Calculated properties

orthorhombic lanthanum yttriate by HSE06@PBE => computed VBM–CBM gap 7.07 eV
Mo3Se3Te5W (Pm), +1.5% biaxial strain in the (001) plane by PBE+D3(BJ) => computed VBM–CBM gap 0.00 eV
SrCu2O3 (Cmmm) by LDA+U => computed VBM–CBM gap 0.00 eV
AlBi2FeO6 (R-3), +2% biaxial strain in the (0001) plane by HSE06 => computed VBM–CBM gap 2.71 eV
Na2O6Pt (R-3) by HSE06 => computed VBM–CBM gap 2.69 eV
LaLuO6Sc2 (P-3m1) by PBEsol0 => computed VBM–CBM gap 5.58 eV
zirconium(IV) selenide, 2D form by HSE06 => computed VBM–CBM gap 1.05 eV
CNNb2 (C2/m) by PBE => computed VBM–CBM gap 0.00 eV
MgO2Zn (I-42d) by PBE+D3 => computed VBM–CBM gap 2.06 eV; vs lab value: Mg0.5Zn0.5O (alloy): band gap = 4.5 eV (film, metastable solid solution)
GeN8Sn5 (I-4) by r2SCAN => computed VBM–CBM gap 0.66 eV
BT2 (C2), -3.6% biaxial strain in the (100) plane by PBE0 => computed VBM–CBM gap 4.19 eV; vs lab value: BaTi2O5 (C2): optical gap = 3.4 eV (roughly, at an unstated temperature, from the optical absorption edge, on a single crystal)
2H-tungsten(IV) selenide (P6_3/mmc), -1% biaxial strain in the (0001) plane by optB88-vdW => computed VBM–CBM gap 1.05 eV; vs lab value: unstrained WSe2 (2H, P63/mmc): band gap = 1.2 eV
CrMn2Se3 (C2/m) by PBE => computed VBM–CBM gap 0.00 eV
HfO8Ti2Zr (P422) by PBEsol => computed VBM–CBM gap 2.95 eV
SnGeTe2, sheet by PBE+SOC => computed VBM–CBM gap 0.60 eV
AuLiSe (P4/mmm) by PBEsol => computed VBM–CBM gap 0.00 eV